First-principles data

Task: estimate the r2SCAN50 result for SiP (P-3m1) (-0.5% biaxial strain in the (0001) plane).
Answer: calculated minimum direct band gap 4.989 eV
Experimentally, unstrained SiP (Cmc21) has a band gap of 1.71 eV.

Q: What does B1WC give for LiClF (I4/mmm)?
A: The calculated minimum direct band gap is 2.989 eV.

Task: estimate the GAM result for ordered Mg0.5Cd0.5S (I41/amd).
Answer: calculated minimum direct band gap 1.957 eV

Q: What does DD-PBE0 give for Rb2CaCd2Te4 (C2/m)?
A: The calculated minimum direct band gap is 2.426 eV.

Q: What does r²SCAN give for Rb2CdF2Cl2 (I4/mmm) (at 4.5 GPa)?
A: The calculated minimum direct band gap is 4.962 eV.

Q: What does HSE give for Cu4Zn2Sn2Se7S (P1) (at 4.5 GPa)?
A: The calculated minimum direct band gap is 0.911 eV.

Task: estimate the rVV10 result for SeAt (P-1).
Answer: calculated minimum direct band gap 0.785 eV

Q: What does HSE give for ordered Cd0.75Hg0.25Te (R3m) (+2.25% [1-100] uniaxial strain)?
A: The calculated minimum direct band gap is 0.825 eV, the total energy per atom referenced to zero strain is 2.365 meV/atom and the longitudinal stress in uniaxial tension (+) or compression (−) is 0.967 GPa.
Measurements on Cd0.75Hg0.25Te (alloy, F-43m) find an optical gap of 1.03 eV (film, electrodeposited, annealed at 300 C, optical absorption).

Q: What does AM05 give for AlSiCN (P3m1) (-0.8% [11-20] uniaxial strain)?
A: The calculated minimum direct band gap is 4.143 eV.

Task: estimate the HSE result for MgZn2SSe2 (Cm) (on the lattice of CdZn2SSe2).
Answer: calculated minimum direct band gap 2.801 eV

Q: What does r2SCAN+D3(BJ) give for 2H-WSe2 (P63/mmc) (-3% uniaxial strain along [0001])?
A: The calculated minimum direct band gap is 1.547 eV.
In experiments on WSe2 (P63/mmc), the smallest direct gap is 1.69 eV (as the energy of the A exciton, extrapolated to 0 K, by reflectance contrast spectroscopy, on a flake 20 nm thick).

Task: estimate the HSE result for CaZn2P2 (P-3m1) (+4.5% [11-20] uniaxial strain).
Answer: calculated minimum direct band gap 1.569 eV

Task: estimate the GGA-PBEsol result for cubic BaF2 (+1.6% biaxial (110) strain at constant perpendicular cell length).
Answer: calculated minimum direct band gap 6.686 eV
In experiments on unstrained BaF2 (fluorite, Fm-3m), the smallest direct gap is 11.0 eV (single crystal, Γ15-Γ1 interband transition, above exciton peak, reflection spectra).

Q: What does AK13 give for 3R-MoSe2 (-0.8% [0001] uniaxial strain)?
A: The calculated minimum direct band gap is 1.442 eV.
Experiment gives unstrained MoSe2 (P63/mmc) a smallest direct gap of 1.54 eV (spectroscopic ellipsometry).

Task: estimate the rSCAN result for LaFClI (R3m) (-1.5% biaxial strain in the (0001) plane).
Answer: calculated minimum direct band gap 3.235 eV

Q: What does DSH give for BaZrAsPO8 (Cm) (-2.4% biaxial (001) strain at constant perpendicular cell length)?
A: The calculated minimum direct band gap is 8.323 eV.

Task: estimate the GGA-PBEsol result for InGa5P6 (P3m1).
Answer: calculated minimum direct band gap 0.843 eV

Task: estimate the HSE result for SrGa2O4 (P21) (keeping the SrAl2O4 lattice).
Answer: calculated minimum direct band gap 4.973 eV

Task: estimate the DD-RSH-CAM result for LiTiRhPb (F-43m) (+1% strain along [001], no Poisson relaxation).
Answer: calculated minimum direct band gap 1.794 eV

Task: estimate the r2SCAN+SOC result for MgPbF6 (R-3) (keeping the CdPbF6 lattice).
Answer: calculated minimum direct band gap 3.688 eV

Q: What does GW (G₀W₀@r2SCAN) give for SrLiAs (P-6m2)?
A: The calculated minimum direct band gap is 1.744 eV.

Task: estimate the HSE result for ZnAlNO (Pmc21).
Answer: calculated minimum direct band gap 3.877 eV

Q: What does HISS give for ordered Sr0.5Ca0.5F2 (I41/amd)?
A: The calculated minimum direct band gap is 10.30 eV.

Task: estimate the HSE result for otavite (CdCO3) (at p = 3 GPa).
Answer: calculated minimum direct band gap 5.449 eV

Task: estimate the HISS+SOC result for ZrPt2S3Se3 (Cm).
Answer: calculated minimum direct band gap 1.769 eV

Q: What does HSE give for AlNbO4 (Cmmm)?
A: The calculated minimum direct band gap is 3.054 eV.

Task: estimate the HSEsol result for ordered Ge0.75Sn0.25Te (R-3m).
Answer: calculated minimum direct band gap 0.381 eV

Q: What does evGW0@r2SCAN give for CsRbH2Cl4 (I422)?
A: The calculated minimum direct band gap is 8.564 eV.

Q: What does HSE give for AgCd2GaO4 (I-42m) (remark: doubtful)?
A: The calculated minimum direct band gap is 1.257 eV.

Task: estimate the revM06 result for BeCdZn2Se4 (R3m).
Answer: calculated minimum direct band gap 3.695 eV

Task: estimate the DSH+SOC result for Bi2S2BrI (Pmm2) (keeping the Lu2S2BrI lattice).
Answer: calculated minimum direct band gap 1.643 eV

Q: What does PBE0 give for Ca2HfS4 (I4/mmm)?
A: The calculated minimum direct band gap is 2.016 eV.